First-principles data

Calculations on CdSn2CuO4 in P4mm with SevenNet-l3i5 (machine-learned potential) (remark: doubtful: it includes the strain energy of another functional's geometry) yield an E_form of -0.9 eV per atom. Calculations on Sc3GaH12 in R-3m with SevenNet-0 (machine-learned potential) yield an E_form of -0.1 eV per atom. With r2SCAN, we obtain for alpha-quartz-type FePO4 in P3121 (remark: not the ground state) a calculated band gap of 2.1 eV. With vdW-DF-cx, we obtain for wurtzite BeTe (+0.75% biaxial strain in the (0001) plane) a V/N of 23 Å³ per atom. With PET-OMAD-S (machine-learned potential), we obtain for MgZn4S5 in R3m (+3% biaxial strain in the (0001) plane) a V/N of 21 Å³ per atom. With PBEsol+D3, we obtain for wurtzite MgTe in P6_3mc a V/N of 33 Å³ per atom. In experiments on MgTe (P63mc), the volume is 32.42 Å³/atom (diffraction). Calculations on Mo7CrN8 in Cm (-1% biaxial strain in the (001) plane) with PBE yield a longest Cr bond length in the first coordination shell of 2.198 Å and a perpendicular strain ε_⊥ along the (001) normal of 0.639 %. Calculations on Pb4HgS5 in I-4m2 with MACE-MPA-0 (machine-learned potential) yield a lowest optical-branch frequency at the BZ center (negative for an imaginary mode) of -36.41 1/cm.